{"compound": "Cu7Ge3", "space_group": "C2/m", "system": "(510)-oriented surface", "method": "r2SCAN meta-GGA", "surface energy [J/m²]": 0.85}
{"compound": "Be8RuMg7Si16P32", "space_group": "P1", "method": "r2SCAN meta-GGA", "magnetic moment [μB per atom]": 0.00}
{"compound": "Mo8ScY7F48", "space_group": "R-3", "method": "r2SCAN+U", "formation energy [eV per atom]": -3.59}
{"compound": "half-Heusler YPdBi", "space_group": "F-43m", "method": "r2SCAN meta-GGA", "calculated band gap [eV]": 0.16, "expt.": "band gap 0.1 eV (4.6 K, scanning tunnelling spectroscopy)"}
{"compound": "V2Fe3Pt3", "space_group": "P4/mmm", "method": "r2SCAN meta-GGA", "volume [Å³ per atom]": 13.5}
{"compound": "Y3BiS6", "space_group": "P21/m", "method": "r2SCAN meta-GGA", "electronic permittivity by r2SCAN": 7.45}
{"compound": "Bi2TlAu2", "space_group": "C2/m", "method": "r2SCAN meta-GGA", "volume [Å³ per atom]": 27.7}
{"compound": "NiCa", "space_group": "R-3m", "method": "r2SCAN+rVV10", "elongation of the equilibrium shape": 1, "flatness of the equilibrium shape": 2.2, "share of the equilibrium shape on its main form of face [%]": 40, "mean surface energy of the equilibrium shape [J/m²]": 0.79, "formation energy of a 5 nm particle [eV per atom]": 0.085, "sphericity of the equilibrium shape": 0.86}
{"compound": "SnTiPb18O22", "space_group": "I4", "system": "(100)-oriented surface", "method": "r2SCAN+rVV10", "surface energy [J/m²]": 0.66}
{"compound": "PaFeBa4O8", "space_group": "Cmmm", "method": "r2SCAN meta-GGA", "density [g/cm³]": 6.73, "energy above competing phases [meV/atom]": 20, "cohesive energy [eV/atom]": 6.00}
{"compound": "Y2Sc3Rh2", "space_group": "C2/m", "system": "(001) surface", "method": "DFT (PBEsol)", "surface energy [J/m²]": 1.25}
{"compound": "tolovkite (IrSbS)", "method": "HSE06 with spin-orbit coupling where it matters, at 300 K", "density-of-states mass of the holes in HSE06 [mₑ]": 1.44}
{"compound": "Mg4Te3Se", "space_group": "I-42m", "method": "r2SCAN+rVV10", "formation energy [eV per atom]": -1.12}
{"compound": "Ca3NCl3", "space_group": "I4132", "method": "r2SCAN meta-GGA", "formation energy [eV per atom]": -2.21}
{"compound": "Ga3CuAs2Te2", "space_group": "P-4m2", "system": "(100)-oriented surface", "method": "r2SCAN+rVV10", "remark": "may be polar", "surface energy [J/m²]": 0.70}
{"compound": "VZn2N3", "space_group": "Cmc21", "method": "r2SCAN+rVV10", "remark": "no self-trapped carrier was found", "hole self-trapping energy [eV]": 0.00}
{"compound": "Al10Ge2O19", "space_group": "Cmc21", "method": "the study of doping limits (r2SCAN, against HSE06's band edges)", "p-type doping limit above the valence-band top [eV]": 2.15}
{"compound": "BaO3", "space_group": "Aea2", "method": "r2SCAN meta-GGA", "magnetic moment [μB per atom]": 0.00}
{"compound": "sulvanite-type copper vanadium selenide", "method": "HSE06 hybrid DFT", "calculated band gap [eV]": 1.72}
{"compound": "D023 MnPd3", "space_group": "I4/mmm", "system": "(114) surface", "method": "r2SCAN meta-GGA", "adsorption energy of H by r2SCAN [eV]": -0.55}
{"compound": "MnY15Ge16O56", "space_group": "Cm", "method": "r2SCAN meta-GGA", "volume [Å³ per atom]": 11.0}
{"compound": "CoZr2", "space_group": "I4/mcm", "system": "elements: metals", "method": "DFT (PBEsol)", "energy of the cheapest swap of two unlike atoms [eV]": 1.94}
{"compound": "Zn2SnSiN4", "space_group": "Pmn21", "method": "HSE06 hybrid DFT", "complexity factor of the holes in HSE06": 3.3, "hole mass in HSE06, in the lightest direction [mₑ]": 0.47, "hole mass in HSE06, in the heaviest direction [mₑ]": 7.72, "least vertical distance from the holes' band to the next, near its edge, in HSE06 [eV]": 0.06, "assured complexity factor of the holes in HSE06": 3.3, "assured density-of-states mass of the holes in HSE06 [mₑ]": 2.54}
{"compound": "Al10MgO16", "space_group": "R3m", "method": "r2SCAN meta-GGA", "formation energy [eV per atom]": -3.27}
{"compound": "Rh8Ga7MgF48", "space_group": "R-3", "method": "r2SCAN0", "density [g/cm³]": 5.04}
{"compound": "Zn3MgTe4", "space_group": "I-42m", "method": "r2SCANh", "formation energy [eV per atom]": -0.73}
{"compound": "CoHf2Si2", "space_group": "C2/m", "system": "copper dissolved at low concentration", "method": "r2SCAN meta-GGA", "heat of solution of Cu [eV]": -0.02, "heat of solution of Cu at saturation [eV]": 0.21, "change of volume by one atom of Cu [Å³]": 1.5, "excess of the heat at saturation over that from the element [eV]": 0.23}
{"compound": "BiTeSe4", "space_group": "P2/m", "system": "(11-1) surface", "method": "r2SCAN+D3", "surface energy [J/m²]": 0.27}
{"compound": "SnGa2MgN4", "space_group": "I-42m", "system": "(102)-oriented surface", "method": "r2SCAN meta-GGA", "ionization energy [eV]": 5.06}
{"compound": "Al15Ca2Sr2", "space_group": "R-3m", "method": "r2SCAN meta-GGA", "volume [Å³ per atom]": 20.3}
{"compound": "yttrium zirconate pyrochlore", "method": "HSE06 hybrid DFT", "calculated band gap [eV]": 4.42}
{"compound": "V8InY7O32", "space_group": "I-4", "system": "(103)-oriented surface", "method": "r2SCAN meta-GGA", "surface energy [J/m²]": 1.06}